Computed values

| formula | space group | functional | calculated band gap [eV] | observed |
|---|---|---|---|---|
| Ag2BaGeSe4 | I222 | DFT-HSE06 | 0.92 | band gap 1.57 eV (298 K, diffuse reflectance) |
| Na3BiMg2O6 | C2/m | DD-r2SCANH with spin-orbit coupling | 3.99 | - |
| LiTlSn | F-43m | DFT-r2SCAN | 0.00 | - |
| Mo3Pt | P63/mmc | DFT-r2SCAN | 0.00 | Mo3Pt (phase not stated): band gap 0 eV (a metal, no gap) |